Computed values

formula	space group	case	method	remark	result	measured
MoSe2	-	sheet	HSE06@PBE	-	calculated band-gap energy 2.06 eV	-
NbW3S2Se6	Cm	ε_biax = -0.8% in the (001) plane	GFN1-xTB (tight binding)	doubtful: the average over energy may be far from the value at the Fermi level itself, and can even change the other way	electronic DOS in a window of about ±0.4 eV centered on the Fermi energy 0.311 states/eV per atom	-
NaFeSn2O6	C2/c	-	DFT (r2SCAN)	not the ground state	me* 2.18 m₀	-
GaTaSe4	P2/m	under uniaxial strain of +3% in the [001] direction	PBE+D3(BJ)	-	electronic DOS in a window of about ±0.2 eV centered on the Fermi energy 0.300 states/eV per atom; strain energy per atom 4.959 meV/atom; applied uniaxial stress (σ > 0 for tension) 2.442 GPa	-
HfO2	P21/c	in the TiO2 lattice	GLLB-SC	doubtful	me* 1.06 m₀	-
AlSb	Pmmn	-1.6% biaxial strain in the (100) plane	DFT (r2SCAN)	-	lowest zone-center optical phonon frequency (negative if imaginary) -28.04 1/cm	-
CdS	P63mc	-	DFT (PBEsol)	-	atomic volume 25.1 Å³ per atom	CdS (F-43m): volume = 24.81 Å³/atom (diffraction)
Pb2V2O7	Fd-3m	-	DFT (PBE)	-	lowest zone-center optical phonon frequency (negative if imaginary) -336.9 1/cm	-
InScO3	P63/mmc	in the InGaO3 lattice	GW (G0W0@PBE)	-	calculated min. direct gap 4.382 eV	-
La3TaO7	Cmmm	ε_biax = -0.5% in the (001) plane	DFT (PBE)	-	a-axis length 7.699 Å; lattice parameter b 11.11 Å; unit cell dimension c 3.980 Å; ρ_calc 6.924 g cm⁻³; ⟨dNN⟩ 2.170 Å; shortest center-to-vertex distance in the Ta coordination polyhedron 1.990 Å	-
Mn3GaP	Pm-3m	-	SevenNet-l3i5 (machine-learned potential)	not the ground state	atomic volume 15.3 Å³ per atom	-
NbCoSn	F-43m	+0.75% biaxial strain in the (001) plane	GW (G0W0@PBE)	-	calculated min. direct gap 1.575 eV	-